DFT results

ordered Ge0.75Si0.25 (P2_1/m, No. 11) (-1% (001) biaxial strain) was studied in Tersoff (force field), where its strain-induced change in total energy equals 2.587 meV atom⁻¹ and its ⟨σ∥⟩ (tension positive) equals -1.893 GPa.
MgIn (C2/m, No. 12) was studied in DFT (r2SCAN), where its average DOS within approximately ±0.2 eV of the Fermi level equals 0.394 states/eV per atom.
Sc4ZrCd5 (P4/mmm) was studied in PET-OMAD-S (machine-learned potential) (remark: without LO-TO splitting), where its top zone-centre optical mode equals 192 cm-1.
ordered Ga0.6Al0.4P0.8Sb0.2 (R3m, No. 160) (-1.5% (11-20) biaxial strain) was studied in hybrid DFT (HSE06), where its calculated band gap equals 0.4 eV.
Within PET-OMat-S (machine-learned potential), PuSi2 (plutonium disilicide) (Cmmm, No. 65) is found to have a shear modulus (VRH average) of 54.80 GPa, a Hill-averaged Young's modulus of 133.8 GPa, a highest Γ-point phonon frequency of the simulation cell of 444.6 cm-1, a Voigt-Reuss-Hill Poisson ratio ν_VRH of 0.221, a longitudinal sound speed in the polycrystalline material of 4.120 km/s and an isotropic aggregate VS of 2.466 km/s.
Within DFT (r2SCAN), Al3BP4 (R3m) is found to have a ΔEf of -0.5 eV atom⁻¹.
Within DFT-PBEsol, AuAlSnSe4 (C2) (I-4 order) is found to have a volume per atom of 26 Å³ per atom.
Within SG4, Ca8Bi3SbO2 (Amm2) is found to have a conduction-band effective mass of 0.20 mₑ.
Within DFT (LDA), SnS2 (R-3m) is found to have a volume per atom of 22 Å³ per atom.
Within hybrid DFT (HSE06), a sheet of CoI2 (on the lattice of CdI2) is found to have a valence band maximum below the vacuum level of 6.9 eV.
CdGa2S2Se2 (P1, No. 1) (cell parameters taken from MnGa2S2Se2) was studied in DFT-PBEsol, where its Debye temperature ΘD from the average sound velocity equals 253.7 K.
AgAlS2 (P3m1) (+1% uniaxial strain along [11-20], other dimensions held) was studied in WC, where its strain-induced change in total energy equals 0.742 meV atom⁻¹ and its tension-positive uniaxial stress equals 1.266 GPa.
Within LDA (VWN), InSbS2 (P4/mmm, No. 123) is found to have a calculated band gap of 0.0 eV.
Within DFT (r2SCAN), LaCo4B (P6/mmm) (spins ferromagnetic) is found to have an average DOS within approximately ±0.4 eV of the Fermi level of 0.866 states/eV per atom, a spin polarisation near the Fermi level of -61.93 % and a maximum local spin moment of 1.854 Bohr magnetons.
MoPd (Pm-3m) was studied in MEAM (force field), where its volume per atom equals 15 Å³ per atom.
C3H6MoN2O6 (P2_1/m, No. 11) (at 3 GPa) was studied in r2SCAN+rVV10 (remark: doubtful: the result may have an error that comes from the set-up or the analysis), where its orientationally averaged effective hole mass (harmonic average) equals 4.259 mₑ.
TiOsFeAl (F-43m) was studied in MACE-MPA-0 (machine-learned potential), where its volume per atom equals 14 Å³ per atom.
Measurements on unstrained BaO (Fm-3m) find a band gap of 4.2 eV (single crystal). NiAs-type baria (-1% (10-10) biaxial strain) was studied in hybrid DFT (HSE06), where its calculated band gap equals 3.8 eV.
TcCuF6 (R-3, No. 148) (+1.5% (0001) biaxial strain) was studied in DFT-PBEsol, where its volume per atom equals 13 Å³ per atom.
HfSi6C3Ge4 (R3m, No. 160) was studied in DFT-PBEsol, where its volume per atom equals 17 Å³ per atom.
Ag2CdSiS2Se2 (C2, No. 5) was studied in hybrid DFT (HSE06), where its length of lattice vector a equals 13.13 Å, its cell length b equals 5.684 Å, its c-axis lattice parameter equals 5.691 Å, its mass per unit volume equals 4.990 g cm⁻³, its average nearest-neighbor distance equals 2.333 Å and its ∠(a, c) of the conventional cell equals 115.0 degrees.
Sn6SSe3Te2 (P3m1) was studied in PET-OMAD-S (machine-learned potential), where its ΔEf equals -0.4 eV atom⁻¹.
WC (tungsten monocarbide) (I4_1/amd, No. 141) was studied in DFT (r2SCAN), where its average DOS within approximately ±0.2 eV of the Fermi level equals 0.416 states/eV per atom.
Within DFT (r2SCAN), trirutile MgBi2O6 (+2% (001) biaxial strain) is found to have a strain-induced change in total energy of 6.261 meV atom⁻¹ and a ⟨σ∥⟩ (tension positive) of 4.156 GPa.
Within DFT (r2SCAN), Mg5Zn (Amm2, No. 38) ((100) biaxial strain, ε∥ = +3%, ε⊥ = 0) is found to have an average nearest-neighbor distance of 3.071 Å, a minimum distance from Mg to its nearest neighbors of 3.046 Å and a longest Mg–neighbour distance in the first coordination sphere of 3.388 Å.
Experiment gives CsScH2P2O8 (P21/c) a = 5.364, b = 9.16, c = 14.705 Å (single crystal, 295 K, single-crystal X-ray diffraction, on the paper's own axes). CsScH2P2O8 (P2_1/c, No. 14) (uniaxial strain ε = +3% along [100]) was studied in DFT (r2SCAN), where its length of lattice vector a equals 5.536 Å, its cell length b equals 9.109 Å, its c-axis lattice parameter equals 14.59 Å, its mass per unit volume equals 3.348 g cm⁻³, its average nearest-neighbor distance equals 1.518 Å and its minimum distance from P to its nearest neighbors equals 1.516 Å.
Pb2S3 (P2_1/c, No. 14) (at 0.5 GPa) was studied in PET-OMat-S (machine-learned potential), where its volume per atom equals 26 Å³ per atom.
Ag5Ge (R32) was studied in DFT-PBEsol, where its bulk modulus equals 113 GPa.
C10H6Cl2AuI4N2 (P-1, No. 2) (-1% (001) biaxial strain) was studied in rVV10, where its average DOS within approximately ±0.4 eV of the Fermi level equals 0.113 states/eV per atom.
Within hybrid DFT (HSE06), CaPbSn2Te4 (Imma, No. 74) (ordered Imma structure with 46% unlike-atom pairs) is found to have a ΔEf of -0.7 eV atom⁻¹.
ordered In0.75Al0.125Ga0.125P (Amm2, No. 38) was studied in DFT (r2SCAN), where its conduction-band effective mass equals 0.10 mₑ.
Within PBEsol+D3(BJ), CH3Cl3Sn (Pnma) (+1.2% shear strain between [001] and [010]) (remark: doubtful) is found to have an orientationally averaged effective hole mass (harmonic average) of 1.740 mₑ.